inverse Heusler Ti2FeGa (space group #216) by BLYP → N(E) within ~0.2 eV of EF 1.617 states/eV per atom, average electron speed at the Fermi level 1.551 10⁵ m/s
Hf4Si2CN (space group #164) by DFT-r2SCAN → lattice constant a 3.238 Å, lattice parameter c 13.31 Å, density 10.94 g/cm^3, mean nearest-neighbour distance 2.389 Å
Ti8Fe6CoIr (space group I4/mmm) by DFT-PBEsol → vt (polycrystal) 3.370 km/s, Debye temperature from elastic constants 480.4 K
Al4CO4 (aluminum tetraoxycarbide) (space group #36) by DFT-r2SCAN → mean atomic volume 12.4 Å3/atom [experiment: volume 12.46 Å³/atom (diffraction)]
Mg2PtPd3 (space group #65), +2.25% biaxial strain parallel to (001) by HSE12s → N(E) within ~0.2 eV of EF 0.255 states/eV per atom, E_strain 2.736 meV per atom, mean in-plane stress σ∥ (positive = tensile) 1.476 GPa
BaZrS4 (space group C2/c) by DFT-r2SCAN → mean atomic volume 30.2 Å3/atom
Al3P2As (space group C2/m), Immm order by DFT-PBEsol → N(E) within ~0.4 eV of EF 0.323 states/eV per atom
Pb4MnSe4Te (space group #82) by DFT (LDA) → formation energy from the elements -0.32 eV per atom
ZrGe2 (zirconium digermanide) (space group #129) by DFT-r2SCAN → formation energy from the elements -0.39 eV per atom
V5C4N (space group #166) by DFT-PBEsol → min. optical phonon freq. at Γ (imag. as negative) 133.3 cm⁻¹
Y3Pd2In3 (space group #189), -2.4% biaxial strain parallel to (0001) by DFT-HSE06 (remark: doubtful) → N(E) within ~0.2 eV of EF 0.494 states/eV per atom, E_strain 11.45 meV per atom
Cs2CdAsH (space group #11) by mBJ (remark: doubtful) → hole effective mass (harmonic mean over directions) 0.543 m_0